GGA-PBEsol gives high tridymite (silicon dioxide) (uniaxial [11-20] strain of -1.2%) a volume of 17.3 Å³/atom. Measurements on unstrained SiO2 (P63/mmc) find a volume of 15.23 Å³/atom (diffraction).